First-principles data

crystal & symmetry & experiment & method & remark & result \\
\hline
SnPd2Cu & Fm-3m & - & r²SCAN & - & V/N 15.4 Å3/atom \\
B7AlN4P4 & P3m1 & - & r2SCAN-L & - & V/N 9.5 Å3/atom \\
Ni2Cu & P-3m1 & - & LDA & - & DOS near EF (about ±0.4 eV) 1.406 states/eV per atom; spin polarization P close to the Fermi level -35.42 %; maximum site-projected spin moment 0.379 μB \\
LiBaAgVSe4 & I-4 & - & PBEsol & without LO-TO splitting & highest Γ-point phonon frequency 329 cm⁻¹ \\
lanthanum scandate & P21/m & LaScO3 (Pnma): band gap 6.0 eV (onset of optical conductivity) & HSE06 & - & computed bandgap energy 5.33 eV \\
BSi2As & I-42d & - & SevenNet-0 (machine-learned potential) & without LO-TO splitting & highest Γ-point phonon frequency 647 cm⁻¹ \\
BaSrBiF & P4/nmm & - & PBEsol & - & C13 20.91 GPa; C33 47.96 GPa; C44 10.98 GPa; ν (Hill average) 0.312; longitudinal sound speed in the polycrystalline material 2.774 km/s; polycrystalline transverse sound velocity 1.450 km/s \\
Sr2NbO4 & I4/mmm & - & PBEsol & - & lowest optical phonon frequency at Γ (imaginary shown as negative) 88.01 cm⁻¹ \\